{"compound": "tetragonal ordered Mg0.25Cd0.25Zn0.5O (100) surface", "space_group": "I-4m2, No. 119", "system": "11.1 Å film", "method": "DFT-LDA", "VBM depth below vacuum [eV]": 4.87}
{"compound": "monoclinic Mn2Fe4PdNi5", "space_group": "P2/m, No. 10", "system": "neutral antisite manganese on the nickel sublattice (next to 4 Fe, 4 Mn, 2 Ni and 2 Pd), 24-atom cell", "method": "GGA-PBEsol", "remark": "doubtful", "average DOS within approximately ±0.4 eV of the Fermi level [states/eV per atom]": 1.042, "spin polarisation in the vicinity of the Fermi level [%]": 3.42, "total spin moment ms of the cell [μB]": 32.05, "largest local magnetic moment (spin contribution) [μB]": 2.712}
{"compound": "hexagonal TiCoAl", "space_group": "P-62m, No. 189", "method": "GGA-PBEsol", "average DOS within approximately ±0.2 eV of the Fermi level [states/eV per atom]": 0.516, "spin polarisation in the vicinity of the Fermi level [%]": 15.26, "GH [GPa]": 64.13, "Hill Young's modulus EH [GPa]": 170.2, "single-crystal elastic constant C11 [GPa]": 246.6, "single-crystal elastic constant C12 [GPa]": 151.9}
{"compound": "trigonal V2CS2", "space_group": "P-3m1, No. 164", "system": "2D sheet, 1 layer", "method": "DFT-LDA", "workfunction [eV]": 5.75}
{"compound": "WO3", "space_group": "P4/nmm", "system": "Ti substituting for W, 1 in 8", "measured": "undoped WO3 (phase not stated): band gap 2.8 eV (indirect, approximate)", "method": "r2SCAN+rVV10", "calculated largest energy gap near the Fermi level [eV]": 1.435, "calculated highest occupied to lowest unoccupied eigenvalue gap [eV]": 0.000}
{"compound": "ZrGe2N4", "space_group": "R3m", "system": "Sb substituting for Ge (3-fold site), 1 in 8", "method": "GGA-PBEsol", "ΔE_sub [eV]": 1.49}
{"compound": "orthorhombic BaCu2S2", "space_group": "Pnma, No. 62", "measured": "volume 19.51 Å³/atom (diffraction)", "method": "r²SCAN", "cell volume per atom [Å³/atom]": 19.3}
{"compound": "triclinic In3Ga3AlSb7", "space_group": "P1, No. 1", "system": "neutral indium self-interstitial, 28-atom cell", "method": "HSE", "calculated largest energy gap near the Fermi level [eV]": 0.753, "calculated highest occupied to lowest unoccupied eigenvalue gap [eV]": 0.000}